Simulation summary

[PBE] tetragonal Al1 N3 Sc2 (No. 119): total (electronic + ionic) dielectric constant = 12.1
[HSE06@PBE] HfSe2, sheet: EA = 4.59 eV
[PBEsol] Ag2BiS3 (P21/c): calculated min. direct gap = 0.414 eV
[r2SCAN+D3(BJ)] hexagonal Mo1 S4 Ti1 (No. 187): lattice parameter along the a axis = 3.243 Å, length of lattice vector c = 12.14 Å, crystallographic density Dx = 4.085 g/cm3, average nearest-neighbour interatomic distance = 2.413 Å, d_min(Mo–first shell) = 2.417 Å, longest Mo–neighbour distance in the first coordination sphere = 2.417 Å
[LDA] rhombohedral Ag1 Bi1 I1 Sb1 (No. 160) (remark: doubtful): G_VRH = 13.74 GPa, polycrystalline Young's modulus (Hill) = 37.08 GPa, elastic constant C11 = 69.78 GPa, elastic constant C12 = 32.03 GPa, elastic constant C13 = 31.02 GPa, elastic constant C33 = 47.44 GPa
[PBEsol] monoclinic Co5 Ge2 Si3 (No. 12), -1.5% biaxial strain in the (001) plane: calculated band gap = 0.00 eV
[PBE] rhombohedral Mg2 S1 Te1 (No. 160) (remark: doubtful): harmonic average of the effective mass of holes over crystal directions = 0.439 m₀
[SevenNet-l3i5 (machine-learned potential)] orthorhombic Co1 Ir1 Ni1 Ta1 (No. 47): formation energy per atom = -0.40 eV per atom
[PBEsol] pyrite-type OsSe2, -3.6% biaxial strain in the (001) plane, other dimensions held: calculated band gap = 0.00 eV
[MACE-MPA-0 (machine-learned potential)] trigonal H6 K1 Mg1 Y1 (No. 156): formation energy per atom = -0.31 eV per atom
[PET-OMat-S (machine-learned potential)] monoclinic Al1 Cs2 Ga1 S4 (No. 5), +1.2% biaxial strain in the (001) plane: atomic volume = 33.4 Å^3/atom
[PBEsol] monoclinic Nb1 O8 Ta1 Y2 (No. 5), -1.2% biaxial strain in the (010) plane: lattice parameter along the a axis = 6.876 Å, unit-cell parameter b = 11.01 Å, length of lattice vector c = 4.986 Å, crystallographic density Dx = 6.740 g/cm3, average nearest-neighbour interatomic distance = 1.952 Å, d_min(Y–first shell) = 2.257 Å
[LDA] L12 Fe3Pt: spin polarization near the Fermi level = -48.17 %, largest single-site spin moment (m_max) = 2.676 μB [experimental value: ordered moment = 2.7 μB (for Fe)]
[PBEsol] TbCo2Ni3 (Cmmm), +1% biaxial strain in the (100) plane: magnetization M = 1.62 μB/atom
[PBEsol] rhombohedral Hf1 N5 Ti2 Zr2 (No. 166), +2% uniaxial strain along [0001]: atomic volume = 10.8 Å^3/atom
[vdW-DF] Ruddlesden-Popper Ba2PbO4 (No. 139): atomic volume = 19.4 Å^3/atom [experimental value: volume = 17.44 Å³/atom (diffraction)]
[r2SCAN] K2NiF4-type K2CoF4: atomic volume = 15.2 Å^3/atom
[PBEsol] monoclinic Al1 Ga3 O6 (No. 8), -1.6% biaxial strain in the (001) plane: electron effective mass = 0.28 m₀
[r2SCAN] orthorhombic Mg3 Te4 Zn1 (No. 65), -1.5% uniaxial strain along [001]: atomic volume = 25.7 Å^3/atom
[PBEsol] orthorhombic Ge2 Ni1 Pt1 (No. 31): atomic volume = 14.8 Å^3/atom
[MACE-MPA-0 (machine-learned potential)] Pb3C2Ge (P3m1): atomic volume = 22.7 Å^3/atom
[rev-vdW-DF2] orthorhombic F2 Fe1 S2 V1 (No. 25): magnetization M = 0.53 μB/atom
[PET-OMat-S (machine-learned potential)] ScInAlN3 (I4mm): lowest zone-center optical phonon frequency (negative if imaginary) = -167.9 cm⁻¹
[PET-OMAD-S (machine-learned potential)] hexagonal N2 Nb1 Ta1 (No. 187): elastic constant C44 = 202.0 GPa, polycrystalline Poisson's ratio ν (Hill average) = 0.254, polycrystalline longitudinal sound velocity = 6.742 km s⁻¹, polycrystalline shear wave velocity = 3.874 km s⁻¹, elastic Debye temperature θD = 586.1 K
[PBE+D3(BJ)] monoclinic Al4 As3 P1 (No. 8): polycrystalline longitudinal sound velocity = 6.241 km s⁻¹, polycrystalline shear wave velocity = 3.510 km s⁻¹, elastic Debye temperature θD = 414.3 K
[MACE-MPA-0 (machine-learned potential)] orthorhombic Ga2 In2 P3 Sb1 (No. 38), -2.4% uniaxial strain along [100]: strain energy per atom = 3.651 meV atom⁻¹, stress along the uniaxial loading direction (positive for tension) = -1.889 GPa
[LDA] rhombohedral In2 Se1 Te1 (No. 160): G_VRH = 15.11 GPa, polycrystalline Young's modulus (Hill) = 38.26 GPa, elastic constant C11 = 64.54 GPa, elastic constant C12 = 20.53 GPa, elastic constant C13 = 14.07 GPa, elastic constant C33 = 33.34 GPa
[PET-OMat-S (machine-learned potential)] Mo1 O6 W1, 2D sheet, +4.5% biaxial strain in its plane: strain energy per atom = 44.50 meV atom⁻¹, average in-plane stress (tensile positive) = 7.003 N/m
[WC] Ni1 O1, 2D sheet: N(E) within ~0.2 eV of EF = 0.922 states/eV per atom, spin polarization near the Fermi level = -55.26 %, largest single-site spin moment (m_max) = 0.948 μB
[PBE+D3(BJ)] trigonal Pb1 Pt1 S4 (No. 164): N(E) within ~0.2 eV of EF = 0.174 states/eV per atom, G_VRH = 21.19 GPa, polycrystalline Young's modulus (Hill) = 55.51 GPa, elastic constant C11 = 153.3 GPa, elastic constant C12 = 52.89 GPa, elastic constant C13 = 30.75 GPa
[RPBE] tetragonal Nb2 Se5 (No. 139), at 2 GPa: atomic volume = 39.6 Å^3/atom
[PET-OMAD-S (machine-learned potential)] soda niter (NaNO3), +2.4% biaxial strain in the (0001) plane: atomic volume = 12.8 Å^3/atom [experimental value: unstrained NaNO3 (R-3c): volume = 12.48 Å³/atom (293 K, diffraction)]